First-principles data

As measured, BP (F-43m) has a smallest direct gap of 4.25 eV (film, photo- and electroreflectance). mBEEF predicts that zincblende boron monophosphide (F4̄3m, no. 216) (+1.5% [110]/[001] shear strain) has a calculated lowest direct bandgap of 3.582 eV.
mTASK predicts that TiPt₆Pd (P4/mmm, no. 123) has a calculated VBM–CBM gap of 0.0 eV.
SevenNet-l3i5 (machine-learned potential) gives TiTaNb₂ (Pmmm, no. 47) a lowest q = 0 optical phonon frequency ν_opt (minus sign if imaginary) of 88.91 cm-1.
SG4 predicts that Rb₂CsNbSe₄ (I4̄2m, no. 121) has a lowest q = 0 optical phonon frequency ν_opt (minus sign if imaginary) of 12.26 cm-1, an average high-frequency dielectric constant of 3.300, a directionally averaged long-wavelength refractive index of 1.817 and a birefringence n∥ − n⊥ relative to the optic axis of -0.055.
PBEsol gives VNbN2 (Pmm2) (remark: doubtful) a λ of 0.097 and an electronic MFP λe (T = 300 K) of 25.93 nm.
PBEsol gives FrLiHgS₂ (I4̄m2, no. 119) (+1.5% [110]/[001] shear strain) (remark: doubtful) an average high-frequency dielectric constant of 5.967 and a directionally averaged long-wavelength refractive index of 2.443.
vdW-DF2 gives Mg3Cd3Se5Te (P3m1) (-2.4% uniaxial strain along [0001], other dimensions held) a calculated lowest direct bandgap of 0.249 eV.
PET-OMat-S (machine-learned potential) gives Ti₃PtB₄ (Pmmm, no. 47) a VRH shear modulus G of 162.4 GPa, an E_VRH of 392.0 GPa, an isotropic Poisson ratio (VRH) of 0.207, a longitudinal wave velocity of the polycrystalline aggregate of 7.572 km/s, an isotropic aggregate VS of 4.601 km/s and a Debye characteristic temperature from elastic data of 694.8 K.